alpha-nitrogen (N), at 2 GPa by LDA (remark: without LO-TO splitting) => highest Γ-point phonon frequency 2407 cm^-1 [observed: N2 (Pa-3) at ambient pressure: highest zone-centre phonon 2328 cm⁻¹ (Raman)]
CuScTe2 (R3m) by MACE-MPA-0 (machine-learned potential) => atomic volume 30.9 A^3/atom
Bi3Mg4Rb (P4/mmm, tetragonal) by PBEsol => B_0 22 GPa
V3Cr (Fm-3m) by WC => electronic density of states near the Fermi level (within about 0.4 eV) 1.391 states/eV per atom